## K2NiF4-type strontium orthostannate in I4/mmm, -2.4% isotropic strain within the (100) plane
DFT-PBEsol results
remark: without LO-TO splitting
highest optical phonon frequency at Γ: 796 cm⁻¹

## trigonal Ge1 Si5 in P3m1
Tersoff (force field) results
remark: without LO-TO splitting
highest optical phonon frequency at Γ: 527 cm⁻¹

## ordered W0.5Mo0.5Se2, free-standing 2D crystal, uniaxial strain of -0.75% in the sheet plane, transverse to the shortest primitive vector
Stillinger-Weber (force field) results
remark: without LO-TO splitting
highest optical phonon frequency at Γ: 392 cm⁻¹

## monoclinic H2 K1 Na1 S2 in Pm, (001) plane strained biaxially by -1.5%, remaining dimensions unchanged
DFT-r2SCAN results
remark: without LO-TO splitting
highest optical phonon frequency at Γ: 2650 cm⁻¹

## Cd5Hg3Te8 in Cm
Stillinger-Weber (force field) results
remark: without LO-TO splitting
highest optical phonon frequency at Γ: 200 cm⁻¹

## trigonal tin platinum sulfide (SnPtS4) in P3m1
PET-OMat-S+D3(BJ) (machine-learned potential) results
remark: without LO-TO splitting
highest optical phonon frequency at Γ: 352 cm⁻¹

## TiCo2Al in P4/mmm, -2.4% uniaxial strain along [001]
DFT-PBE results
remark: without LO-TO splitting
highest optical phonon frequency at Γ: 413 cm⁻¹

## orthorhombic tungsten vanadium nitride (WVN2) in Pmm2
SevenNet-l3i5 (machine-learned potential) results
remark: without LO-TO splitting
highest optical phonon frequency at Γ: 634 cm⁻¹

## rock-salt TaC in Fm-3m
SCAN results
remark: without LO-TO splitting
highest optical phonon frequency at Γ: 532 cm⁻¹

## rhombohedral As1 Sb3 in R-3m, (0001) plane strained biaxially by +3%, remaining dimensions unchanged
DFT-PBE results
remark: without LO-TO splitting
highest optical phonon frequency at Γ: 169 cm⁻¹

## trigonal strontium magnesium arsenide (SrMg2As2) in P-3m1
DFT-PBE results
remark: without LO-TO splitting
highest optical phonon frequency at Γ: 262 cm⁻¹

## BaCa2Sb2 in Cmc21
MACE-MPA-0 (machine-learned potential) results
remark: without LO-TO splitting
highest optical phonon frequency at Γ: 207 cm⁻¹

## orthorhombic Ge2 Se2 Sn1 Te1 in Immm
MACE-MPA-0 (machine-learned potential) results
remark: without LO-TO splitting
highest optical phonon frequency at Γ: 148 cm⁻¹

## 4H-germanium, +1.2% isotropic strain within the (0001) plane
GFN1-xTB (tight binding) results
remark: without LO-TO splitting
highest optical phonon frequency at Γ: 216 cm⁻¹
expt.: Ge (Fd-3m): highest zone-centre phonon 300 cm⁻¹ (at room temperature, by Raman spectroscopy, on intrinsic Ge)

## orthorhombic zirconium tantalum silicide (ZrTaSi4) in Pmma
SevenNet-0 (machine-learned potential) results
remark: without LO-TO splitting
highest optical phonon frequency at Γ: 420 cm⁻¹

## rhombohedral yttrium indium oxide in R32
MACE-MPA-0 (machine-learned potential) results
remark: without LO-TO splitting
highest optical phonon frequency at Γ: 556 cm⁻¹
expt.: YInO3 (P63cm): highest zone-centre phonon 611 cm⁻¹ (powder, 295 K, Raman)